Calculated properties

Crystal; Symmetry; Case; Method; Remark; Result; measured
Sb2SSeTe; R3m; -; PBE+D3(BJ); -; "elastic constant C44 27.54 GPa; ν_VRH 0.241"; -
HfTaGe2; P4/mmm; -; MACE-MPA-0 (machine-learned potential); -; "elastic constant C44 23.31 GPa; ν_VRH 0.332; longitudinal acoustic velocity (polycrystalline average) 4.206 km/s; speed of sound (shear waves, polycrystal) 2.111 km/s; Debye characteristic temperature from elastic data 265.6 K"; -
In₄PAs₃; I4̄2m; -; MACE-MPA-0 (machine-learned potential); -; "elastic constant C44 33.35 GPa; ν_VRH 0.324; Vickers hardness predicted by an empirical model 3.468 GPa; longitudinal acoustic velocity (polycrystalline average) 4.136 km/s; speed of sound (shear waves, polycrystal) 2.112 km/s; Debye characteristic temperature from elastic data 229.8 K"; -
TiWCN; R3m; -; PET-OMAD-S (machine-learned potential); -; "elastic constant C44 203.9 GPa; ν_VRH 0.259; longitudinal acoustic velocity (polycrystalline average) 6.895 km/s; speed of sound (shear waves, polycrystal) 3.933 km/s; Debye characteristic temperature from elastic data 606.6 K"; -
HgCdSSe; P3m1; -; MACE-MPA-0 (machine-learned potential); -; "elastic constant C44 11.58 GPa; ν_VRH 0.357; longitudinal acoustic velocity (polycrystalline average) 3.168 km/s; speed of sound (shear waves, polycrystal) 1.495 km/s; Debye characteristic temperature from elastic data 163.7 K"; -
wurtzite GaSb; P63mc; -; PET-OMat-S (machine-learned potential); -; "elastic constant C44 23.80 GPa; ν_VRH 0.240; Vickers hardness predicted by an empirical model 4.132 GPa; longitudinal acoustic velocity (polycrystalline average) 3.887 km/s; speed of sound (shear waves, polycrystal) 2.274 km/s; Debye characteristic temperature from elastic data 241.5 K"; GaSb (F-43m): Poisson's ratio = 0.248 (isotropic average of measured elastic constants), Knoop hardness = 450 kgf/mm² (25 g load, orientation-dependent), longitudinal speed of sound = 4.3 km/s, transverse speed of sound = 2.52 km/s, Debye temperature = 265 K
ZnTiCS; R3m; -; SevenNet-l3i5 (machine-learned potential); -; elastic constant C44 11.41 GPa; -
Pd₃Au₅; P4mm; -; PET-OMat-S (machine-learned potential); -; elastic constant C44 44.67 GPa; -
BaMg₂Sb₂; P3̄m1; -; MACE-MPA-0 (machine-learned potential); -; "elastic constant C44 27.97 GPa; ν_VRH 0.252; longitudinal acoustic velocity (polycrystalline average) 3.991 km/s; speed of sound (shear waves, polycrystal) 2.299 km/s; Debye characteristic temperature from elastic data 237.7 K"; -
Al₅P₂As₂Sb; I4̄m2; -; MACE-MPA-0 (machine-learned potential); -; "elastic constant C44 49.38 GPa; ν_VRH 0.303; Vickers hardness predicted by an empirical model 5.515 GPa; longitudinal acoustic velocity (polycrystalline average) 6.221 km/s; speed of sound (shear waves, polycrystal) 3.305 km/s; Debye characteristic temperature from elastic data 385.2 K"; -
Al₂AsBi; P3m1; -; r²SCAN; -; "elastic constant C44 25.73 GPa; ν_VRH 0.262; longitudinal acoustic velocity (polycrystalline average) 4.356 km/s; speed of sound (shear waves, polycrystal) 2.475 km/s; Debye characteristic temperature from elastic data 272.3 K"; -
Bi₈Se₉; R3̄m; -; SevenNet-l3i5+D3(BJ) (machine-learned potential); -; "elastic constant C44 21.00 GPa; ν_VRH 0.324"; -
Fe6Al2SnSi3; P3m1; -; PET-OMat-S (machine-learned potential); -; elastic constant C44 66.92 GPa; -
SrSc₂TiO₆; R3; -; rigid-ion Morse (force field); -; "elastic constant C44 70.33 GPa; ν_VRH 0.301; longitudinal acoustic velocity (polycrystalline average) 7.735 km/s; speed of sound (shear waves, polycrystal) 4.126 km/s; Debye characteristic temperature from elastic data 590.9 K"; -
Nb; -; -; revPBE; -; "elastic constant C44 16.84 GPa; ν_VRH 0.422; longitudinal acoustic velocity (polycrystalline average) 4.879 km/s; speed of sound (shear waves, polycrystal) 1.796 km/s; Debye characteristic temperature from elastic data 230.6 K"; C44 = 28 GPa (bcc, single crystal, ultrasonic), Poisson's ratio = 0.4 (bcc, 298 K), longitudinal speed of sound = 4.92 km/s (polycrystal, 293 K), transverse speed of sound = 2.1 km/s (polycrystal, 293 K), Debye temperature = 275 K (bcc, calorimetric, approximate)
TaN; P-6m2; on the lattice of WN; PET-MAD-S 1.6 (machine-learned potential); -; elastic constant C44 251.9 GPa; -
body-centered cubic Ta; -; -; PBEsol; -; "elastic constant C44 77.15 GPa; ν_VRH 0.349; longitudinal acoustic velocity (polycrystalline average) 4.225 km/s; speed of sound (shear waves, polycrystal) 2.036 km/s; Debye characteristic temperature from elastic data 261.4 K"; C44 = 82.49 GPa (single crystal, 300 K), Poisson's ratio = 0.35 (bcc, soft annealed), longitudinal speed of sound = 4.16 km/s, transverse speed of sound = 2036 m/s (293 K), Debye temperature = 245 K (bcc, 298 K)
Cu4WO4; I4/mmm; -; MACE-MPA-0 (machine-learned potential); -; "elastic constant C44 53.30 GPa; ν_VRH 0.338; longitudinal acoustic velocity (polycrystalline average) 4.671 km/s; speed of sound (shear waves, polycrystal) 2.309 km/s; Debye characteristic temperature from elastic data 346.4 K"; -
Fe₂CoNi; P4/mmm; -; PET-OMat-S (machine-learned potential); doubtful: it relaxed to a cell whose proportions differ from the given one's by over 8%; "elastic constant C44 117.7 GPa; ν_VRH 0.333; longitudinal acoustic velocity (polycrystalline average) 5.484 km/s; speed of sound (shear waves, polycrystal) 2.745 km/s; Debye characteristic temperature from elastic data 407.6 K"; -
ZrTiS₄; P3̄m1; -; SevenNet-l3i5+D3(BJ) (machine-learned potential); -; "elastic constant C44 17.07 GPa; ν_VRH 0.213"; -
AlIn₃PSb₃; R3m; -; PET-OMat-S+D3(BJ) (machine-learned potential); -; "elastic constant C44 19.43 GPa; ν_VRH 0.296; Vickers hardness predicted by an empirical model 3.510 GPa; longitudinal acoustic velocity (polycrystalline average) 3.947 km/s; speed of sound (shear waves, polycrystal) 2.123 km/s; Debye characteristic temperature from elastic data 224.9 K"; -
In₂SbAs; P4̄m2; -; r²SCAN; -; "elastic constant C44 31.66 GPa; ν_VRH 0.289; Vickers hardness predicted by an empirical model 3.655 GPa; longitudinal acoustic velocity (polycrystalline average) 3.829 km/s; speed of sound (shear waves, polycrystal) 2.085 km/s; Debye characteristic temperature from elastic data 218.6 K"; -
CoPdGe; P4/nmm; -; PET-OMat-S (machine-learned potential); -; "elastic constant C44 42.95 GPa; ν_VRH 0.364; longitudinal acoustic velocity (polycrystalline average) 4.803 km/s; speed of sound (shear waves, polycrystal) 2.218 km/s; Debye characteristic temperature from elastic data 309.7 K"; -
B1 AgBr; -; -; PBEsol; -; "elastic constant C44 6.71 GPa; ν_VRH 0.407; longitudinal acoustic velocity (polycrystalline average) 3.126 km/s; speed of sound (shear waves, polycrystal) 1.240 km/s; Debye characteristic temperature from elastic data 147.2 K"; C44 = 7.25 GPa (cubic, single crystal, 298 K), Poisson's ratio = 0.399, longitudinal speed of sound = 3.06 km/s (low temperature, LA phonon velocity near zone centre), Debye temperature = 144 K
Li2Zn4PtNi; R-3m; -; PET-OMat-S (machine-learned potential); -; elastic constant C44 28.73 GPa; -
Ba₂Ag₂CSe; P6̄m2; -; PET-MAD-S 1.6 (machine-learned potential); -; elastic constant C44 17.11 GPa; -
Zn₂Ag₃In₃; P6̄m2; -; PET-MAD-S 1.6 (machine-learned potential); -; elastic constant C44 22.04 GPa; -
PdCd₃; Pm3̄m; -; PBE; -; "elastic constant C44 39.12 GPa; ν_VRH 0.364; longitudinal acoustic velocity (polycrystalline average) 3.483 km/s; speed of sound (shear waves, polycrystal) 1.611 km/s; Debye characteristic temperature from elastic data 201.8 K"; -
Ba2AlNbO6; P4/mmm; on the lattice of Pb2AlNbO6; MACE-MPA-0 (machine-learned potential); -; elastic constant C44 114.1 GPa; -
NiSb₂O₆; P3̄1m; keeping the NiAs₂O₆ lattice; SevenNet-0 (machine-learned potential); -; "elastic constant C44 72.52 GPa; ν_VRH 0.382; longitudinal acoustic velocity (polycrystalline average) 7.265 km/s; speed of sound (shear waves, polycrystal) 3.174 km/s; Debye characteristic temperature from elastic data 491.4 K"; -
Ga₄AlP₅; R3m; -; PET-OMat-S+D3(BJ) (machine-learned potential); -; "elastic constant C44 44.36 GPa; ν_VRH 0.249; Vickers hardness predicted by an empirical model 7.567 GPa; longitudinal acoustic velocity (polycrystalline average) 6.293 km/s; speed of sound (shear waves, polycrystal) 3.636 km/s; Debye characteristic temperature from elastic data 441.4 K"; -
NbP; I4₁md; -; PBEsol; -; "elastic constant C44 111.2 GPa; ν_VRH 0.262; longitudinal acoustic velocity (polycrystalline average) 7.340 km/s; speed of sound (shear waves, polycrystal) 4.171 km/s; Debye characteristic temperature from elastic data 552.9 K"; C44 = 109 GPa (tetragonal non-centrosymmetric, single crystal, 77 K, ultrasound pulse-echo)